Simulation summary

With PET-OMAD-S (machine-learned potential), we obtain for orthorhombic PtSi (Pnma) a cell volume per atom of 14.9 Å3/atom. In experiments on it, the volume is 14.95 Å³/atom (diffraction).

With r2SCAN, we obtain for an isolated sheet of Se1 Te1 Zr1 (remark: doubtful) an ionisation energy of 6.04 eV.

With PBE+U, we obtain for Cs3 F9 Fe2 Mg1 (P63/mmc, No. 194) a unit-cell edge length a of 6.217 Å and a c of 14.83 Å.

Calculations on BST50 (P4/mmm, No. 123) with PBE yield a cell volume per atom of 12.6 Å3/atom.

Calculations on Mg (Fm-3m) with MEAM (force field) yield a B0 of 37 GPa. In experiments on Mg (P63/mmc), the bulk modulus is 35.6 GPa (isothermal).

Calculations on Br4 Cd1 Hg1 (C2/m, No. 12) (in the CdHgCl4 lattice) with PBEsol0 yield a computed smallest direct gap of 3.702 eV.

Calculations on B1 N2 Sc1 (P3m1, No. 156) with AM05 yield a hole effective mass mh* harmonically averaged over directions of 0.963 m0.

With PBEsol, we obtain for B2 Ga3 N5 (I-4m2, No. 119) (+4.5% shear, axes [001] and [110]) a conduction-band effective mass of 0.44 m0.

Calculations on Cd2 S1 Se1 (Cm, No. 8) with PET-MAD-S 1.6 (machine-learned potential) yield a cell volume per atom of 27.0 Å3/atom.

With LDA, we obtain for Hg1 Pb1 S1 Se1 (R3m, No. 160) a hole effective mass mh* harmonically averaged over directions of 0.492 m0.

Calculations on Li2 Nb1 O6 Ta1 (R-3, No. 148) with PBE (remark: without LO-TO splitting) yield a highest phonon wavenumber at q = 0 (without LO–TO splitting) of 865 cm⁻¹.

With LDA, we obtain for Mg1 O5 Ti1 Zr1 (Amm2, No. 38) (+3% shear, axes [100] and [010]) a hole effective mass mh* harmonically averaged over directions of 2.924 m0.

Calculations on Bi1 Ge1 S4 Sb1 (I-4m2, No. 119) with PBEsol yield a cell volume per atom of 23.1 Å3/atom.

With PBE, we obtain for O4 Ta1 Ti1 (Cmmm, No. 65) (biaxially strained by +0.75% in the (100) plane) a unit-cell edge length a of 6.659 Å, a b-axis lattice constant of 6.865 Å, a c of 3.045 Å, a density of 6.986 g cm⁻³, a mean nearest-neighbour distance of 2.021 Å and a smallest first-neighbour distance of tantalum of 2.011 Å.

With r2SCAN, we obtain for Cl1 V1 (Fm-3m, No. 225) (remark: not the ground state) a magnetization M of 1.94 μB/atom.

With PBE+SOC, we obtain for Hf3 Ni2 Si3 (Cmcm, No. 63) (biaxially strained by +1% in the (001) plane) a computed energy band gap of 0.00 eV.

With PBEsol, we obtain for BaScSiH (P3m1) (on the lattice of BaAlSiH) a lowest zone-center optical phonon frequency (negative if imaginary) of 135.4 cm⁻¹.

With LDA, we obtain for 15R-silicon carbide a conduction-band effective mass of 0.34 m0. As measured, SiC (R3m) has an electron mass of 1 m_e (15R).

Calculations on an isolated sheet of Br1 S3 with r2SCAN+D3(BJ) yield a computed energy band gap of 0.30 eV.

With LDA, we obtain for Br1 I2 Pb1 Rb1 (Pmmm, No. 47) (under a pressure of 1.5 GPa, starting symmetry P21/m) (remark: doubtful: it includes the strain energy of another functional's geometry) an enthalpy relative to the Pmmm phase of -0.140 meV atom⁻¹.

With SevenNet-0 (machine-learned potential), we obtain for F1 H2 La1 (P6/mmm, No. 191) a formation energy from the elements of -1.69 eV atom⁻¹.

Calculations on Ge1 Sn1 (F-43m, No. 216) with PBEsol yield a cell volume per atom of 28.5 Å3/atom.

Calculations on Ge3 Ti3 V2 (P63/mcm, No. 193) (+0.8% strain applied along the [0001] axis) with MACE-MPA-0 (machine-learned potential) yield an E_strained − E_unstrained of 0.905 meV atom⁻¹ and a stress along the uniaxial loading direction (positive for tension) of 2.381 GPa.

With r2SCAN, we obtain for iron (Fm-3m, No. 225) (remark: doubtful) a B0 of 319 GPa. Measurements on Fe (Im-3m) find a bulk modulus of 170 GPa (isothermal).